With MACE-MPA-0 (machine-learned potential), we obtain for a neutral Sn vacancy in HfZrSn [Pnma] (24-atom cell, from the pure elements) an E_form of 3.07 eV.

Calculations on Br₂K₂Na₂O [I4/mmm] with WC yield a mean atomic volume of 27.8 Å³/atom.

Calculations on AgAlBNaS₄ [C2] with DFT (PBEsol) yield a strong-absorption onset (α = 10 μm⁻¹) of 3.072 eV, a reflectivity R(λ = 589 nm) of 21.16 %, a real refractive index (589 nm) of 2.704, an Im(ñ) at 589 nm of 0.000, a real refractive index (193 nm) of 2.421 and an Im(ñ) at 193 nm of 1.680.

Calculations on a (11-20) slab of Ga₅Sr [P6/mmm] (film 9.1 angstroms in thickness) with optB88-vdW yield a work function φ of 3.63 eV.

With GW (G0W0 from HSE06), we obtain for P substituting for As (PAs) in AsCuO₄Tl₂ [P2₁] (1 out of 4) a calculated largest gap near E_F of 3.458 eV and a calculated E_LUMO − E_HOMO of 3.458 eV.

With DFT (PBEsol), we obtain for a (100)-cut slab of BaCoSi₂ (~10 Å thick, indexed on the ordered crystal's axes) a density of states N(E) averaged over approximately E_F ± 0.2 eV of 0.812 states/eV per atom.

With DFT (r2SCAN), we obtain for GaNbO4 [P2/c] (remark: doubtful) a reciprocal of the direction-averaged inverse hole effective mass of 2.130 m_0.

With r²SCAN+rVV10, we obtain for a freestanding sheet of C₂FKO₆Pb₂ [P6₃/mmc] (1L nanosheet) a cleavage energy of 0.66 J m⁻².

Calculations on Br substituting for S (BrS) (next to 2 Mo and 1 Ta) in MoNbS₈Ta₂ [Pmm2] (1 out of 16) with TASK yield a density of states N(E) averaged over approximately E_F ± 0.4 eV of 0.380 states/eV per atom.

With DFT (r2SCAN), we obtain for a (110) slab of AgZnZr₄ [P4/mmm] (film 4.6 angstroms in thickness) a specific surface energy of 1.70 J m⁻².

Calculations on NiRuSc₂ [Fm-3m] with hybrid DFT (HSE06) yield a calculated energy gap of 0.00 eV.

With MACE-MPA-0 (machine-learned potential), we obtain for Ag₃InZn₃ [P6₃/m] a mean atomic volume of 17.3 Å³/atom.

Calculations on HfZrCoSi2 [I-4m2] with PET-OMat-S (machine-learned potential) (remark: without LO-TO splitting) yield a highest phonon wavenumber at q = 0 (without LO–TO splitting) of 502 cm^-1.

Calculations on CrMn₄Ti₃ [Im-3m] with DFT (r2SCAN) (remark: doubtful) yield a magnetic moment per atom of 1.52 Bohr magnetons per atom.

With HISS, we obtain for the (010) surface of Rb2CaBr4 [C2/m] (10.8 Å film) a CBM depth below vacuum of 1.91 eV.

With hybrid DFT (HSE06), we obtain for neutral interstitial Li (Liᵢ) in N₄Si₂Sn [Cc] (28-atom cell, chemical potentials of the pure elements) (remark: doubtful: it includes the strain energy of another functional's geometry) an E_form of 1.79 eV.

Calculations on the (001) surface of Ta2V2C3 [C2/m] (14.9 Å film) with DFT (r2SCAN) yield a density of states N(E) averaged over approximately E_F ± 0.2 eV of 0.487 states/eV per atom.

With SevenNet-l3i5 (machine-learned potential), we obtain for As₂LaZn [P4/nmm] (remark: without LO-TO splitting) a highest phonon wavenumber at q = 0 (without LO–TO splitting) of 188 cm^-1.

With DFT (r2SCAN), we obtain for H substituting for O (HO) (site 1 of 2) in strontium zinc oxide [Pna2₁] (1 out of 16) (remark: doubtful: the cells may differ in a second way, such as a distortion that only some of them made, so their differences needn't come from the stated change) a calculated largest gap near E_F of 2.410 eV. Experiment gives SrZnO2 (Pnma) a band gap of 3.95 eV (nanostructure, optical absorption edge).

Calculations on a (001) slab of CoMo₅Nb₆ [Immm] (film 13.5 angstroms in thickness) with DFT (r2SCAN) yield a work function φ of 4.60 eV.

With DFT (PBEsol), we obtain for a (010) slab of F₂O₂Rb [C2/m] (film 8.8 angstroms in thickness) a valence band maximum below the vacuum level of 6.06 eV.

With hybrid DFT (HSE06), we obtain for the neutral Ca vacancy (VCa) (site 3 of 3) in Ca₅SrZn₆ [C2/m] (36-atom simulation cell) a density of states N(E) averaged over approximately E_F ± 0.4 eV of 0.613 states/eV per atom.

Calculations on Au substituting for Ge (site 2 of 3) in CaGeO3 wollastonite [P-1] (1 in 6) with r²SCAN0 yield a calculated E_LUMO − E_HOMO of 3.523 eV, a total spin magnetic moment of the cell of 1 μ_B and a maximum local spin moment of 0.738 μ_B.

With DFT (PBEsol), we obtain for the (010) surface of Ba2N2At [C2/c] (8.8 Å film) a CBM depth below vacuum of 2.05 eV.